DFT results

compound & symmetry & system & observed & functional & volume per atom [Å³/atom] \\
\hline
MoNi3 & Pm-3n & - & MoNi3 (Pmmn): volume = 11.90 Å³/atom (diffraction) & MACE-MPA-0 (machine-learned potential) & 12.2 \\
BIn4N4Sb & R3m & P = 3 GPa & - & PBEsol & 15.6 \\